DFT results

According to PBEsol+D3, rhombohedral Au1 Ba2 F1 O2 in #166 has a conduction-band effective mass of 0.76 m0.
According to LDA, Rb2Pt in Fm-3m has a computed VBM–CBM gap of 1.54 eV.
According to r²SCAN, monoclinic Ga4 Hf1 Mo2 Ti5 in #12 has an average DOS within approximately ±0.4 eV of the Fermi level of 0.523 states/eV per atom.
At the GGA-PBEsol level, monoclinic F2 Na1 S2 in #12 shows a bulk modulus K of 29 GPa.
According to r2SCAN+rVV10, trigonal Ca1 I6 Mg1 V1 in #149 ((0001) biaxial strain, ε = -1%) has a maximum atom-resolved spin moment of 2.649 μB.
According to PET-OMAD-S (machine-learned potential), tetragonal Au4 La1 in #139 has a formation energy of -0.49 eV/atom.
At the DD-PBE0 level, cubic BaF2 ((110) biaxial strain, ε = -0.8%) shows a computed VBM–CBM gap of 11.40 eV. Measurements on unstrained BaF2 (cubic fluorite, Fm-3m) find a band gap of 11.0 eV.
According to GGA-PBEsol, rhombohedral H4 S1 Y2 in #166 (remark: without LO-TO splitting) has a highest-frequency Γ mode without LO–TO splitting of 1267 cm^-1.
According to r²SCAN, monoclinic Br1 Cl1 H2 O2 Pb1 Sr1 in #8 (ε_[100] = +2%, uniaxial) has a first-shell Sr bond distance (max.) of 2.559 Å and a ⟨ε⊥⟩ of -0.485 %.
At the HISS level, FrScSe2 in R-3m (remark: without LO-TO splitting) shows a highest-frequency Γ mode without LO–TO splitting of 280 cm^-1.
According to DD-r2SCANH, monoclinic Li1 Nb3 O8 in #8 has a computed VBM–CBM gap of 4.63 eV. Experiment gives Li1 Nb3 O8 (P21/c) a band gap of 3.89 eV (powder, optical absorption edge).
At the SOGGA level, monoclinic Ge2 S3 Se1 Sn2 in #6 shows a maximum phonon frequency at Γ (simulation cell) of 228.1 cm^-1.
According to r²SCAN, B2 BaTe ((001) biaxial strain, ε = -1%) has an average volume per atom of 37.5 Å³/atom. Experiment gives unstrained BaTe (Fm-3m) a volume of 42.62 Å³/atom (diffraction).
At the r²SCAN level, trigonal Al1 Ga1 N3 Sc1 in #164 (remark: without LO-TO splitting) shows a highest-frequency Γ mode without LO–TO splitting of 768 cm^-1.
At the PET-OMat-S+D3(BJ) (machine-learned potential) level, Li2Al2S3Se in C2 shows a Voigt–Reuss–Hill shear modulus of 22.24 GPa, a Hill-averaged Young's modulus of 57.95 GPa, a maximum phonon frequency at Γ (simulation cell) of 435.9 cm^-1, a ν_VRH of 0.303, an isotropic aggregate VP of 5.572 km/s and an aggregate shear-wave velocity VS of 2.965 km/s.
According to r²SCAN, tetragonal Ag1 Al1 Au2 in #123 has an average volume per atom of 16.7 Å³/atom.
According to GGA-PBEsol, Mg5Ga in R32 has a resistivity ρ at 300 K of 10.9 micro-ohm cm.
According to r²SCAN, rutile SnO2 in #136 (ε_[110] = -4.5%, uniaxial) has a ⟨ε⊥⟩ of 0.735 %.
At the AM05 level, trigonal C3 N3 Ti5 V1 in #156 shows an average DOS within approximately ±0.4 eV of the Fermi level of 0.361 states/eV per atom.
At the WC level, orthorhombic B4 Mn2 Zr1 in #44 (remark: doubtful: it includes the strain energy of another functional's geometry) shows a formation energy of -0.41 eV/atom.
At the r²SCAN level, trigonal As2 Cs1 K2 Rb3 in #156 (ε_[0001] = +2%, uniaxial) shows a strain energy of 1.074 meV/atom and a uniaxial stress σ (positive in tension) of 0.394 GPa.
At the HSEsol level, orthorhombic Co1 Mn1 in #51 ((001) biaxial strain, ε = -0.5%) (remark: without LO-TO splitting) shows a highest-frequency Γ mode without LO–TO splitting of 345 cm^-1.
At the TASK level, rhombohedral Pb3 Se1 Sn2 Te4 in #160 shows a computed VBM–CBM gap of 1.17 eV.
At the SG4 level, cubic Cl6 Cs1 Hf1 Rb1 in #216 shows an average ε∞ of 2.837, an isotropically averaged refractive index n(λ → ∞) of 1.684 and an extraordinary minus ordinary refractive index of 0.000.
At the r²SCAN level, Ir2Al3 in P-3m1 (remark: without LO-TO splitting) shows a highest-frequency Γ mode without LO–TO splitting of 369 cm^-1.
According to GGA-PBEsol, CoV in Pm-3m has an average volume per atom of 11.7 Å³/atom.
According to r²SCAN, trigonal N4 Nb2 W1 Zr1 in #156 has a basal-plane ρe-ph at room temperature of 88.41 micro-ohm cm, a c-axis ρe-ph at room temperature of 325.4 micro-ohm cm, a total EPC strength λ of 1.587 and a 300 K electron mean free path of 2.346 nm.
At the AM05 level, tetragonal B1 Hf1 In1 Ti2 in #123 shows a formation energy of -0.40 eV/atom.
At the GGA-PBEsol level, K2GeCl6 in I4/m shows a formation energy of -1.44 eV/atom.
According to GGA-PBEsol, hexagonal Li1 O2 Y1 in #194 (remark: without LO-TO splitting) has a highest-frequency Γ mode without LO–TO splitting of 891 cm^-1.
According to GGA-PBEsol, orthorhombic Ag2 Be1 Br2 I2 in #42 has an aggregate shear-wave velocity VS of 1.123 km/s and an elastic Debye temperature θD of 120.1 K.
According to MACE-MPA-0 (machine-learned potential), tetragonal Au1 Pd1 Si2 Sr1 in #119 has a formation energy of -0.62 eV/atom.